We ran r²SCAN+D4 on C4O2S4 (space group P21/c, #14) and found that its V/N is 17 Å3/atom. Experimentally, it has a volume of 17.27 Å³/atom (293 K, diffraction). When Mg2SiS4 (space group Pmn21, #31) is calculated with DFT-r2SCAN, the formation energy is -1.3 eV atom⁻¹.